α-ZrI2: calculated and measured properties

### Volume
| source | value | notes |
|---|---|---|
| r²SCAN+D3(BJ) | 32.21 Å³/atom | calculated |
| r²SCAN+rVV10 | 32.16 Å³/atom | calculated |
| rVV10 | 32.69 Å³/atom | calculated |
| PET-MAD-S 1.6+D3(BJ) (machine-learned potential) | 31.91 Å³/atom | calculated |
| HSE06+D3 | 32.4 Å³/atom | calculated |
| vdW-DF3-opt2 | 31.46 Å³/atom | calculated |
| lab | 31.61 Å³/atom | diffraction |

### Band gap
| source | value | notes |
|---|---|---|
| HSE12 | 0.85 eV | calculated |
| r²SCAN+D3(BJ) | 0.29 eV | calculated |
| HSE06+D3 | 0.68 eV | calculated |
| vdW-DF3-opt2 | 0.17 eV | calculated |
| DFT (r2SCAN) | 0.32 eV | calculated |
| OFR2 | 0.28 eV | calculated |
| rVV10 | 0.20 eV | calculated |
| hybrid DFT (HSE06) | 0.65 eV | calculated |
| r²SCAN+rVV10 | 0.28 eV | calculated |
| DFT (LDA) | 0.19 eV | calculated |
| lab | 0.1 eV | α (β-MoTe2 type), approximate, electrical |